Calculations on the platinum zinc nitride Pt6Zn2N [#225] with HSE06 yield a computed energy band gap of 0.00 eV.
With GFN1-xTB (tight binding), we obtain for TiGe3C4 [#160] a computed energy band gap of 0.97 eV.
With HSE06, we obtain for intermetallic LaPtCu4 [#187] a computed energy band gap of 0.00 eV.
With r2SCAN+rVV10, we obtain for Sr2AlO3H [I4mm] (-3% biaxial strain in the (110) plane) a computed energy band gap of 4.29 eV.
With BLYP, we obtain for SrAl2HfO6 [R3] a computed energy band gap of 4.88 eV.
Calculations on CuAu-ordered AlGaN2 (at 10 GPa) with AM05 yield a computed energy band gap of 3.15 eV.
With HSE06, we obtain for Pb2HfGeO8 [#65] a computed energy band gap of 1.95 eV.
With HSE12s, we obtain for SnPb5Si2 [I-4] a computed energy band gap of 0.00 eV.
With MS2, we obtain for intermetallic Co3Cu [#123] a computed energy band gap of 0.00 eV.
With M05-2X, we obtain for the scandium aluminum nitride Sc2AlN3 [#71] (-1.5% uniaxial strain along [001]) a computed energy band gap of 4.46 eV.
Calculations on Ba4PI4Br [#12] with r2SCAN0 yield a computed energy band gap of 3.26 eV.
In the lab, HfO2 (monoclinic, P21/c) shows a band gap of 5.8 eV. With TASK, we obtain for cubic hafnium oxide a computed energy band gap of 5.24 eV.
Calculations on MgLu2HfO6 [R-3] with GGA-PBEsol yield a computed energy band gap of 4.31 eV.
Calculations on Ruddlesden-Popper Sr3Fe2O6 [I4/mmm] (+4.5% shear strain between [001] and [110]) with MS0 (remark: not the ground state) yield a computed energy band gap of 0.00 eV.
With B3PW91, we obtain for Zn4S3Te [#156] a computed energy band gap of 1.56 eV.
Calculations on indium arsenate [#65] with HSE06 yield a computed energy band gap of 1.89 eV.
Calculations on GaBAs2 [#156] (+1.2% biaxial strain in the (0001) plane) with HSE06 yield a computed energy band gap of 0.79 eV.
With HSE06, we obtain for aluminum antimonate [#65] a computed energy band gap of 3.74 eV.
With RS-DDH, we obtain for PbZnSSe [P63mc] (at 1 GPa) a computed energy band gap of 1.16 eV.
Measurements on GaAlO3 (alloy, R-3c) find a band gap of 6.45 eV (film, XPS energy-loss onset). With r2SCAN+D3(BJ)-ATM, we obtain for GaAlO3 [R-3] a computed energy band gap of 5.04 eV.
Experimentally, unstrained BiOF (P4/nmm) has a band gap of 3.64 eV (optical gap). With HSE06, we obtain for bismuth oxyfluoride [#166] (on the lattice of ErOF) a computed energy band gap of 3.92 eV.
Calculations on intermetallic CaRuAl2 [#123] (on the lattice of CaRuGa2) with HSE12+SOC yield a computed energy band gap of 0.00 eV.
In the lab, unstrained NiTe2 (P-3m1) shows a band gap of 0 eV (a metal, no gap). Calculations on NiTe2 [Pa-3] (on the lattice of PdTe2) with HSE12 yield a computed energy band gap of 0.00 eV.
With rMS-RPBEl, we obtain for AlInPAs [#25] (-0.75% uniaxial strain along [001]) a computed energy band gap of 1.11 eV.